First-principles data

Formula & Space group & Case & Theory & Result & experiment \\
\hline
strontium indium arsenide (SrIn2As2) & P6_3/mmc, hexagonal & - & AM05 & rigidity modulus μ of the isotropic aggregate 30.3 GPa; tensile modulus (isotropic) 74.8 GPa; Poisson's ratio (polycrystalline average) 0.232; single-crystal elastic constant C11 88.4 GPa; single-crystal elastic constant C12 24.3 GPa; single-crystal elastic constant C13 26.6 GPa & - \\
wurtz-stannite GaCd2AgS4 & - & - & GGA-PBE & average volume per atom 24.1 Å^3/atom & volume 23.30 Å³/atom (293 K, diffraction) \\
NaCl-type holmium mononitride & - & - & rev-vdW-DF2 & unit cell dimension a 4.849 Å & a = 4.874 Å (NaCl type) \\
antifluorite diberyllium boride & - & - & revTPSS & rigidity modulus μ of the isotropic aggregate 113 GPa; tensile modulus (isotropic) 270 GPa; Poisson's ratio (polycrystalline average) 0.196; single-crystal elastic constant C11 264 GPa; single-crystal elastic constant C12 89.8 GPa; single-crystal elastic constant C13 89.8 GPa & shear modulus 130 GPa (ceramic, contains BeO and BeB2 impurities, some porosity) \\
Ag2GeS3 & Cmc21 & on the r2SCAN structure & r²SCAN0 & calculated minimum direct band gap 2.70 eV & smallest direct gap 2.13 eV (powder, UV-vis diffuse reflectance) \\
CdK3B5O10 & P2_1/c, monoclinic & - & SCAN & formation energy -2.43 eV per atom & - \\
α-TeO2 & P41212 & - & HSE & unit cell dimension a 4.868 Å; length of lattice vector c 7.683 Å & a = 4.81, c = 7.613 Å (paratellurite, tetragonal) \\
intermetallic Pd2HfGa & Fm-3m, cubic & - & r²SCAN & unit cell dimension a 6.375 Å & - \\
zircon-type erbium vanadate & - & - & PBE+U & formation energy -3.20 eV per atom & - \\
LuSi & Cmcm & - & HSEsol & unit cell dimension a 4.120 Å; lattice constant b 10.201 Å; length of lattice vector c 3.735 Å & a = 4.15, c = 3.75 Å (on the paper's own axes) \\
hcp titanium & - & - & GGA-PBEsol & single-crystal elastic constant C33 198 GPa; single-crystal elastic constant C44 42.6 GPa; single-crystal elastic constant C66 47.8 GPa & C33 181 GPa (hcp alpha, single crystal, ultrasonic), C44 46.5 GPa (single crystal), C66 35 GPa (hcp) \\
mullite-type Ga4Bi2O9 & - & - & r²SCAN+D4 & formation energy -1.89 eV per atom & - \\